compound  space group  case  method  remark  result  measured
Hf2S3Te  -  neutral Hf vacancy (4-fold site) in a sheet, 36-atom cell, from the pure elements  BEEF-vdW  doubtful: it includes the strain energy of another functional's geometry  defect formation enthalpy ΔH_f 5.43 eV  -
ordered MnAs₀.₅Sb₀.₅  No. 187  (112̄0) face, 5.6 Å thick film  DFT (PBEsol)  -  theoretical bandgap energy 0.00 eV  -
Y7RuI12  R-3  Sc substituting for Y (6-fold site), 1 in 14  HSE06 hybrid DFT  -  total spin magnetic moment of the cell 2 Bohr magnetons; largest local magnetic moment (spin contribution) 0.749 Bohr magnetons  -
Fe₄Co₃Pd  No. 139  (100) face, 3.8 Å thick film  PBEsol+DMFT  -  largest long-lived d-shell local moment in the paramagnetic state 2.697 Bohr magnetons; largest instantaneous d-shell magnetic moment 2.858 Bohr magnetons  -
NiAgCu₄  No. 164  -  r2SCAN meta-GGA  -  magnetic moment 0.06 μB per atom  -
PtNiAgAl₃  No. 156  (112̄0) face, 8.6 Å thick film  DFT (PBEsol)  -  workfunction 4.39 eV  -
Ga7Te10  R32  neutral Te vacancy (site 1 of 5), 34-atom cell, Ga-rich  DFT (PBEsol)  -  defect formation enthalpy ΔH_f 1.81 eV  -
MgCuVO₄  No. 63  S incorporated on the O sublattice (4-fold site), 1/16 substitution  HISS  -  theoretical maximum gap around the Fermi energy 2.731 eV; theoretical energy gap between occupied and unoccupied states 2.731 eV  -
Ruddlesden-Popper K₃Ni₂F₇  -  Sr incorporated on the K sublattice (9-fold site), 1/6 substitution  AM05  not the ground state  total spin magnetic moment of the cell 7 Bohr magnetons; largest local magnetic moment (spin contribution) 1.552 Bohr magnetons  -
Pb₄GeTe₅  No. 166  (112̄0) face, 6.7 Å thick film  DFT (PBEsol)  -  surface energy per unit area 0.50 J/m²  -
Si₈C₇Ge  No. 25  neutral C vacancy (site 3 of 5), 32-atom supercell  r²SCAN+D3(BJ)  -  DOS within ~0.4 eV of E_F 0.089 states/eV per atom  -
GaPSe₄  No. 112  Sb incorporated on the Se sublattice, 1/32 substitution  r²SCAN+D3(BJ)  -  substitutional energy 1.49 eV  -
HfPd₅In₄  No. 123  (110) face, 4.7 Å thick film  r²SCAN+SOC  -  DOS within ~0.2 eV of E_F 0.504 states/eV per atom  -
Hf₂TaSSe₅  -  neutral S on the Se site (site 2 of 5) in a sheet, pure-element reservoirs, 27-atom supercell  r²SCAN+D3(BJ)+SOC  doubtful: it includes the strain energy of another functional's geometry  defect formation enthalpy ΔH_f -0.48 eV  -
Fr₂NaInF₆  No. 225  (110) face, 12.7 Å thick film  HISS  -  theoretical E_g^dir 7.788 eV  -
Ag₃AsS₄ (silver thioarsenate)  No. 31  (100) face, 3.9 Å thick film  HISS  doubtful: it includes the strain energy of another functional's geometry  surface energy per unit area 0.36 J/m²  -
SnSi5C2Ge4  P3m1  neutral Ge vacancy (site 2 of 4), 36-atom cell  BLYP  -  DOS within ~0.4 eV of E_F 0.172 states/eV per atom  -
Sn₆GeSi₅  No. 6  Al incorporated on the Si sublattice (site 3 of 5), 1/10 substitution  DFT (PBEsol)  -  DOS within ~0.4 eV of E_F 0.167 states/eV per atom  -
η2-AlCu  C2/m  Bi substituting for Al (next to 5 Al and 6 Cu), 1 in 15  mBEEF  doubtful: it includes the strain energy of another functional's geometry  substitutional energy 1.99 eV  -
gamma′-GaSe  R-3m  sheet, 1 layer  PBEsol+D3(BJ)  -  theoretical bandgap energy 1.82 eV  GaSe (single tetralayer (Se-Ga-Ga-Se), P-6m2): optical gap = 3.3 eV (monolayer, cathodoluminescence)
MgY₂SiO₆  No. 148  neutral Si vacancy, 40-atom supercell  RS-DDH  -  theoretical maximum gap around the Fermi energy 4.787 eV; theoretical energy gap between occupied and unoccupied states 0.000 eV; total spin magnetic moment of the cell 4 Bohr magnetons; largest local magnetic moment (spin contribution) 0.577 Bohr magnetons  -
TiCoAl  No. 107  neutral Ti vacancy, pure-element reservoirs, 27-atom supercell  HSE06 hybrid DFT  doubtful: it includes the strain energy of another functional's geometry  defect formation enthalpy ΔH_f 2.04 eV  -
corundum-type indium sulfide  -  (101̄0) face, 7.6 Å thick film  DFT (PBEsol)  -  surface energy per unit area 0.34 J/m²  -
ordered Cs₀.₅K₀.₅NaSe₀.₅Te₀.₅  No. 99  -  PET-OMat-S (machine-learned potential)  -  volume 35.7 Å3/atom  -
H2InPO5  P-1  (001) surface, 13.0 Å film  HSE06 hybrid DFT  -  theoretical bandgap energy 5.13 eV  -
Au5Ag  P4/mmm  Pt substituting for Ag, 1 in 4  r²SCAN+rVV10  -  DOS within ~0.4 eV of E_F 0.283 states/eV per atom  -
IrSn  P-3m1  Hf substituting for Sn, 1 in 18  r²SCAN+SOC  -  DOS within ~0.4 eV of E_F 0.449 states/eV per atom  -
γ′-TaCo₃  -  -  r2SCAN meta-GGA  -  DOS within ~0.4 eV of E_F 0.832 states/eV per atom  -
HfZrNb2Sn2  I4mm  (100) surface, 8.0 Å film  r2SCAN meta-GGA  -  DOS within ~0.2 eV of E_F 1.126 states/eV per atom  -
YFe₂BSi  No. 107  (100) face, 5.6 Å thick film  PBEsol+DMFT  -  largest long-lived d-shell local moment in the paramagnetic state 2.148 Bohr magnetons; largest instantaneous d-shell magnetic moment 2.493 Bohr magnetons  -
Mg₂PdIn  No. 123  -  DFT-LDA  -  theoretical bandgap energy 0.00 eV  -
MgZrRh  P4/nmm  (100) surface, 16.2 Å film  HSE06 hybrid DFT  doubtful: it includes the strain energy of another functional's geometry  surface energy per unit area 1.85 J/m²  -